DFT results

tungsten molybdenum chromium carbide (WMoCrC3) in #174 by PET-OMat-S (machine-learned potential) -> mean atomic volume 9.8 Å³/atom
LiGeP in P3m1 by DFT (PBEsol) -> B_0 42 GPa
InAl2NP2 in #156 by r2SCAN meta-GGA -> mean atomic volume 18.6 Å³/atom
Y-Ru-Zn compound Y2RuZn2 in #139 by HSE06 hybrid DFT (remark: doubtful: it includes the strain energy of another functional's geometry) -> formation energy per atom -0.38 eV/atom
Ta-Pt compound TaPt2 in #63, under uniaxial strain of +1.5% in the [100] direction, other dimensions fixed by HSE06 hybrid DFT (remark: without LO-TO splitting) -> ω_max(Γ) 177 cm-1
cesium hydride in #194 by r2SCAN meta-GGA (remark: without LO-TO splitting) -> ω_max(Γ) 738 cm-1
potassium metagallate in #194, using the KScO2 cell parameters by HSE06+BSE -> real part of the complex refractive index at 589 nm with excitonic effects 2.075
potassium calcium indium iodide (KCa2InI6) in #146 by DFT (PBEsol) -> lowest zone-center optical phonon frequency (negative if imaginary) 30.27 cm-1, direction-averaged optical dielectric constant 4.051, orientationally averaged refractive index in the long-wavelength limit 2.013, extraordinary minus ordinary refractive index -0.038
Ti-Nb-Al compound TiNbAl in #194 by MACE-MPA-0 (machine-learned potential) -> B_0 164 GPa
zincblende magnesium telluride by HSE06+BSE -> real part of the complex refractive index at 589 nm with excitonic effects 2.756
strontium calcium ruthenium nitride (Sr3CaRuN4) in #1 by r2SCAN+SOC (remark: doubtful: it includes the strain energy of another functional's geometry) -> formation energy per atom -0.62 eV/atom
V8Rh in I4/mmm, -1.2% uniaxial strain along [001] by HSE06 hybrid DFT -> mean atomic volume 12.9 Å³/atom
Ti2HfMoC4 in P2/m, on the lattice of Ti2WMoC4 by DFT (PBEsol) -> electron-phonon resistivity at 300 K 25.3 μΩ·cm
Y2HfTi3Ir4 in C222, +0.8% uniaxial strain along [100] by PET-OMAD-S (machine-learned potential) -> lowest zone-center optical phonon frequency (negative if imaginary) 56.95 cm-1
barium magnesium oxide (BaMgO2) in #152 by HSE06 hybrid DFT -> cell parameter a 5.894 angstrom, length of lattice vector c 6.740 angstrom, ρ_calc 4.757 g/cm³, mean nearest-neighbour (NN) spacing 2.129 angstrom, mean nearest-neighbour (NN) distance of magnesium for a coordination number of 4 1.967 angstrom
Ta2O5 in Pmmn, at 5 GPa by DFT (PBEsol) (remark: without LO-TO splitting) -> ω_max(Γ) 1033 cm-1
aluminum niobate in #13, (100)-plane biaxial strain: -1% by SCAN0 -> computed energy gap 5.92 eV
wurtzite ZnTe in P63mc by r2SCAN meta-GGA (remark: doubtful: two programs disagree under PBEsol) -> c-axis lattice thermal conductivity at room temperature 17.59 W/(m·K); vs experiment: ZnTe (F-43m): thermal conductivity = 18 W/(m K) (300 K)
magnesium mercury sulfide (Mg3HgS4) in #215, at 3 GPa by GW (G₀W₀@PBE) -> computed direct band gap 3.389 eV
niobium zirconium titanium nitride (NbZr2TiN2) in #38, using the HfZr2TiN2 cell parameters by LAK -> average DOS within approximately ±0.2 eV of the Fermi level 0.424 states/eV per atom
Cd2Ge2AsP3 in C2, +2% uniaxial strain along [100] by DFT (PBEsol) -> mean atomic volume 23.0 Å³/atom
Mg-Zn-Ga compound MgZnGa6 in #123 by vdW-DF3-opt1 (remark: doubtful: it includes the strain energy of another functional's geometry) -> formation energy per atom -0.02 eV/atom
Zn5OSe4 in #119 by HSE06 hybrid DFT -> computed direct band gap 1.961 eV
TiN in Pm-3m by PET-OMAD-S (machine-learned potential) -> B_0 210 GPa; vs experiment: TiN (rock salt (B1), Fm-3m): bulk modulus = 288 GPa
Ba2ZrGeO6 in #225 by DFT-LDA -> mean atomic volume 12.8 Å³/atom
Ta-Pt compound TaPt5 in #12 by r2SCAN+SOC -> mean atomic volume 15.5 Å³/atom
La-Au-Li compound La4Au3Li in #123 by DFT (PBEsol) -> average DOS within approximately ±0.2 eV of the Fermi level 0.973 states/eV per atom, Voigt–Reuss–Hill shear modulus 16.00 GPa, Young's modulus (Voigt–Reuss–Hill average) 43.23 GPa, elastic stiffness constant C11 68.63 GPa, elastic stiffness constant C12 44.45 GPa, elastic stiffness constant C13 39.89 GPa
BaRhO6I in #149 by r2SCAN meta-GGA -> computed direct band gap 2.214 eV
Y-Au compound YAu in #63 by MS-PBEl -> average DOS within approximately ±0.2 eV of the Fermi level 0.731 states/eV per atom, average band velocity magnitude at E_F 3.795 10⁵ m/s
Co-Ga compound Co3Ga in #225 by optB86b-vdW (remark: doubtful: the run may have ended in a false, metastable or unconverged electronic or spin state; without LO-TO splitting) -> ω_max(Γ) 261 cm-1
MgRuSi2O6 in #12 by DFT (PBEsol) -> average Si-site bond length (5 nearest neighbors) 1.754 angstrom
magnesium cadmium selenide (Mg2Cd3Se5) in #119, (001)-plane biaxial strain: +0.5% by PET-OMat-S+D3(BJ) (machine-learned potential) -> E(ε) − E(0) 0.167 meV per atom, half-trace of the in-plane stress tensor (compression negative) 0.193 GPa